{"formula": "In2GaAlO6", "sg": "No. 8", "xc": "r2SCAN meta-GGA", "theoretical widest gap in the density of states around E_F [eV]": 2.444, "theoretical highest occupied to lowest unoccupied eigenvalue gap [eV]": 2.444}
{"formula": "YSc3InN5", "sg": "No. 8", "case": "neutral scandium vacancy (V_Sc) (site 2 of 3), 30-atom host supercell", "xc": "GGA-PBEsol", "remark": "doubtful: the moment doesn't fit the electron count, so bands are partly filled on this k-mesh", "theoretical widest gap in the density of states around E_F [eV]": 1.179, "theoretical highest occupied to lowest unoccupied eigenvalue gap [eV]": 0.000}
{"formula": "MgZn7O8", "sg": "No. 6", "xc": "r2SCAN meta-GGA", "theoretical widest gap in the density of states around E_F [eV]": 1.492, "theoretical highest occupied to lowest unoccupied eigenvalue gap [eV]": 1.492}
{"formula": "zinc-blende AlAs", "xc": "DFT-LDA", "theoretical widest gap in the density of states around E_F [eV]": 1.404, "theoretical highest occupied to lowest unoccupied eigenvalue gap [eV]": 1.404, "experimental value": "band gap = 2.2 eV (298 K)"}
{"formula": "Al5GaNP2As3", "sg": "Cm", "xc": "mBJ", "theoretical widest gap in the density of states around E_F [eV]": 0.800, "theoretical highest occupied to lowest unoccupied eigenvalue gap [eV]": 0.800}
{"formula": "YInGa2N4", "sg": "I-4", "xc": "GGA-PBEsol", "theoretical widest gap in the density of states around E_F [eV]": 1.317, "theoretical highest occupied to lowest unoccupied eigenvalue gap [eV]": 1.317}
{"formula": "Y2Sc2InN5", "sg": "No. 160", "case": "neutral antisite yttrium on the scandium sublattice (Y_Sc) (site 1 of 2), 30-atom host supercell", "xc": "HSE06 hybrid DFT", "theoretical widest gap in the density of states around E_F [eV]": 1.577, "theoretical highest occupied to lowest unoccupied eigenvalue gap [eV]": 1.577}
{"formula": "wurtzite ZnTe", "xc": "HSE06 hybrid DFT", "theoretical widest gap in the density of states around E_F [eV]": 2.361, "theoretical highest occupied to lowest unoccupied eigenvalue gap [eV]": 2.361, "experimental value": "ZnTe (P63mc): band gap = 2.3 eV (nanostructure, micro-photoluminescence of single nanowires at room temperature)"}